DFT results

| Crystal | Symmetry | Case | Functional | Computed band gap [eV] | measured |
|---|---|---|---|---|---|
| AlBP₂ | P3m1 | - | DFT (PBEsol) | 0.28 | - |
| NaMoAl2F6 | Fm-3m | - | DFT (PBEsol) | 0.42 | - |
| BiAsSe₂Te | P2₁/m | P = 3 GPa | HSE12s | 0.45 | - |
| Ga₂NP | Pmn2₁ | - | DFT (PBEsol) | 0.00 | - |
| ZnCd₂C₃N₆ | C2/m | biaxial ε_∥ = +1%, (010) plane | HSE06 hybrid DFT | 3.46 | - |
| YZrB4 | Immm | - | DFT-LDA | 0.00 | - |
| TiAs₂O₆F₂ | P3̄ | - | PBEsol+DMFT | 4.55 | - |
| Rb₃KI₄ | Cmmm | ε_biax = -3% in the (001) plane, all other strains zero | SCAN+rVV10 | 4.53 | - |
| aluminium tantalate | I4₁md | - | evGW0@r2SCAN | 4.86 | - |
| HfTi₂Ru₃Al₆ | Imm2 | - | PBEsol0 | 1.37 | - |
| ScAgZn2 | Fm-3m | - | HSE03 | 0.00 | - |
| Ir5Al4Ge | P4/mmm | +1% uniaxial strain along [110] | HISS | 0.00 | - |
| α-elemental tin | Fd3̄m | under uniaxial strain of -2% in the [110] direction | r2SCAN meta-GGA | 0.00 | unstrained Sn (Fd-3m): band gap = 0 eV (at an unstated temperature) |
| TaNb₂Sb₃ | Imm2 | P = 6 GPa | HSE06 hybrid DFT | 0.00 | - |
| La₅AuS₈ | I4̄ | - | B1WC | 1.84 | - |
| NbMoSi₂ | P3m1 | at the lattice parameters of NbMoAs₂ | HSE12s | 0.00 | - |